First-principles data

Task: estimate the GGA-PBEsol result for Pd2Au (Immm).
Answer: distance from Au to its farthest first-shell neighbor 2.793 Å

Task: estimate the GGA-PBE result for Cu3ZnO4 (Cmmm) (remark: doubtful).
Answer: ΔH_f -0.6 eV/atom

Q: What does GGA-PBEsol give for La2ZnVO6 (P4/mmm)?
A: The net magnetic moment μ is 0.1 μ_B/atom.

Task: estimate the LDA result for BaSi6 (Cmcm).
Answer: mean atomic volume 19 Å³ per atom
When BaSi6 (Cmcm) is measured, the volume is 19.84 Å³/atom (293 K, diffraction).

Q: What does LDA give for Ta5NbN3 (Cm) (+1% biaxial strain in the (001) plane)?
A: The mean atomic volume is 13 Å³ per atom.

Task: estimate the LDA result for willemite-II Si3N4 (I-43d) (remark: doubtful: it includes the strain energy of another functional's geometry).
Answer: ΔH_f -1.4 eV/atom
Experiment gives Si3N4 (P63) a formation enthalpy of -828 kJ/mol, or -1.226 eV/atom (powder, 298.15 K, fluorine combustion calorimetry).

Task: estimate the LDA result for ordered Sn0.5Ge0.5Se2 (P-3m1) (remark: doubtful: it includes the strain energy of another functional's geometry).
Answer: ΔH_f -0.2 eV/atom

Task: estimate the SevenNet-l3i5+D3(BJ) (machine-learned potential) result for indium nitride (+2% biaxial strain in the (10-10) plane) (remark: without LO-TO splitting).
Answer: maximum zone-center phonon frequency (no LO-TO splitting) 550 cm-1
In experiments on InN (F-43m), the highest zone-centre phonon is 457 cm⁻¹ (film, Raman scattering).